First-principles data

Formula, Symmetry, System, Functional, Remark, Result, experiment
alpha-quartz silicon(IV) oxide, -, -, hybrid DFT (HSE06), -, theoretical smallest direct gap 7.727 eV, "SiO2 (P42/mnm): optical gap = 8.75 eV (single crystal, 290 K, optical absorption threshold)"
Na4CoP2O8, P-1, -, PBE+U, -, formation energy -2.45 eV/atom, -
β-trigermanium tetranitride, -, -, PET-OMAD-S (machine-learned potential), -, elastic constant C44 63.43 GPa; Poisson's ratio (Hill average) 0.314; Vickers hardness (empirical estimate) 11.83 GPa; longitudinal speed of sound in a polycrystal 7.409 km/s; transverse speed of sound in a polycrystal 3.862 km/s; elastic Debye temperature 556.3 K, "Ge3N4 (γ, spinel, Fd-3m): Vickers hardness = 28 GPa"
TaNb2AsO10, Pm, -1% uniaxial strain along [010], DFT (r2SCAN), -, longest distance from As to its first shell of neighbours 1.934 Å; mean transverse strain 0.283 %, -
La2PtTiO6, "P4/mmm, tetragonal", under 6 GPa pressure, DFT-PBEsol, -, density of states within about 0.2 eV of the Fermi level 0.248 states/eV per atom, -
Sn3Zn3As4, "P-42m, tetragonal", -, DFT-PBE, doubtful: it relaxed to a cell whose proportions differ from the given one's by over 8%, volume 26.6 Å³/atom, -
SbScSe2Te, -, freestanding sheet, hybrid DFT (HSE06), -, theoretical smallest direct gap 1.064 eV, -
C (carbon), -, "freestanding sheet, +2% in-plane uniaxial strain perpendicular to the shortest lattice vector, other dimensions fixed", DFT-PBE, -, lowest optical phonon at the zone centre (negative if imaginary) 866.0 cm⁻¹, -